Calculated properties

| formula | symmetry | case | method | theoretical band-gap energy [eV] | experiment |
|---|---|---|---|---|---|
| ClIPb | P3m1 | - | r²SCAN+rVV10 | 2.95 | - |
| KS2Y | R-3m | -1% biaxial strain in the (11-20) plane | DFT-PBEsol | 2.12 | KS2Y (R-3m): band gap = 4.01 eV (doped, band edge in photoluminescence excitation) |
| HgMgO2 | R-3m | -1% uniaxial strain along [1-100] | DFT-HSE06 | 3.19 | - |
| Ag3Al2Cu | P3m1 | - | LDA (VWN) | 0.00 | - |
| Pt3Ru | Pmmm | - | DFT (LDA) | 0.00 | - |
| CdCuPt2 | P4mm | - | DFT-HSE06 | 0.00 | - |
| TaNbMoSi6 | P2 | - | DFT-PBEsol | 0.00 | - |
| Ag2CdI4 | I-42m | -1.2% biaxial strain in the (100) plane | HISS | 3.37 | - |
| CsIO6Ti | P312 | -1% biaxial strain in the (0001) plane | DFT-HSE06 | 3.79 | - |
| GaHfVZn | F222 | - | DFT-HSE06 | 0.00 | - |
| PtSi2 | Fm-3m | - | HSE12s+SOC | 0.00 | - |
| InN5Sc3Y | Imm2 | - | DFT-r2SCAN | 0.98 | - |
| CoPd5 | P-62m | - | HSE03 | 0.00 | - |
| Hg2Mg3S5 | R3m | - | DFT-PBEsol | 0.88 | - |
| Cu2InO6Sb | R3 | - | DFT-r2SCAN | 0.00 | - |
| double perovskite AlO6Sr2Ta | Fm-3m | at 2.5 GPa | DFT-HSE06 | 5.23 | - |
| NOCl | P21/c | at 4 GPa | r²SCAN+D3(BJ) | 1.93 | - |
| Se2SnZn | Cm | - | DSH | 1.80 | - |
| Hg3SSe2 | P3m1 | on the lattice of Cd3SSe2 | revM11 | 4.06 | - |
| S4Se2TiV2 | P-3m1 | on the lattice of TiSn2S4Se2 | HISS | 0.00 | - |
| CsH4N2Rb | Pm | - | HSE12 | 3.79 | - |
| Br3CsK2 | Immm | - | DD-r²SCANH | 7.46 | - |
| AgCuRb2Te2 | P-6m2 | on the lattice of K2AgCuTe2 | DFT (LDA) | 0.36 | - |
| BiLaRb2S4 | P2/m | - | r²SCAN0 | 3.49 | - |